Calculations on TiNbGa (space group P6₃/mmc, hexagonal) with DFT-r2SCAN yield a compression modulus of 154 GPa.

Calculations on Cu2MnGeS4 (space group Pmn21) with DFT-r2SCAN yield a compression modulus of 77 GPa.

With r²SCAN+rVV10, we obtain for ScInTe2 (space group R-3m) a compression modulus of 37 GPa.

Calculations on Mg₂VSbO₆ (space group R3, rhombohedral) with r²SCAN+U yield a compression modulus of 185 GPa.

With r²SCAN+rVV10, we obtain for AgZnInTe₃ (space group C222₁, orthorhombic) a compression modulus of 47 GPa.

With DFT-r2SCAN, we obtain for ordered InAs₀.₂₅P₀.₇₅ (space group Amm2, orthorhombic) a compression modulus of 65 GPa.

With r²SCAN+U, we obtain for Mg₃₀MnCrO₃₂ (space group P4/mmm, tetragonal) a compression modulus of 165 GPa.

With DFT-PBEsol, we obtain for Al₅Se₈ (space group F4̄3m, cubic) a compression modulus of 57 GPa.

With DFT-r2SCAN, we obtain for pyrochlore Lu₂Mn₂O₇ a compression modulus of 221 GPa.

Calculations on PaNi₃ (space group P6₃/mmc, hexagonal) with DFT-r2SCAN yield a compression modulus of 179 GPa.

With r²SCAN+rVV10, we obtain for YScSe3 (space group Pnma) a compression modulus of 70 GPa.

With DFT-r2SCAN, we obtain for BeSe (space group P63/mmc) a compression modulus of 93 GPa. In experiments on BeSe (zinc blende (B3), F-43m), the bulk modulus is 92.2 GPa (powder, 300 K).

Calculations on Ba₂ZnSe₃ (space group Pnma, orthorhombic) with r²SCAN+rVV10 yield a compression modulus of 42 GPa.

Calculations on HfZr₂N₄ (space group Pnma, orthorhombic) with DFT-r2SCAN yield a compression modulus of 240 GPa.

Calculations on La₂Zr₂O₅Se₂ (space group I4/mmm, tetragonal) with DFT-r2SCAN yield a compression modulus of 112 GPa.

Calculations on Zr₂Te₃ (space group R3̄, rhombohedral) with DFT-r2SCAN yield a compression modulus of 54 GPa.

With DFT-r2SCAN, we obtain for lithium hexatitanate (Li₂Ti₆O₁₃) (space group C2/m, monoclinic) a compression modulus of 141 GPa.

With r²SCAN+rVV10, we obtain for KNbSe2 (space group P63/mmc) a compression modulus of 67 GPa.

With DFT-r2SCAN, we obtain for TiSn(BO₃)₂ (space group R3̄, rhombohedral) a compression modulus of 121 GPa.

Calculations on iridium diphosphide (IrP₂) (space group P2₁/c, monoclinic) with r²SCAN+U+rVV10 yield a compression modulus of 213 GPa.

Calculations on WTeSe (space group P3̄m1, trigonal) with r²SCAN+D4 yield a compression modulus of 43 GPa.

With r²SCAN+rVV10, we obtain for K₂GeAs₂ (space group Ibam, orthorhombic) a compression modulus of 24 GPa.

Calculations on KTbS2 (space group R-3m) with DFT-r2SCAN yield a compression modulus of 47 GPa.

Calculations on K₂Au₇Cd₁₂ (space group P6̄, hexagonal) with DFT-r2SCAN yield a compression modulus of 55 GPa.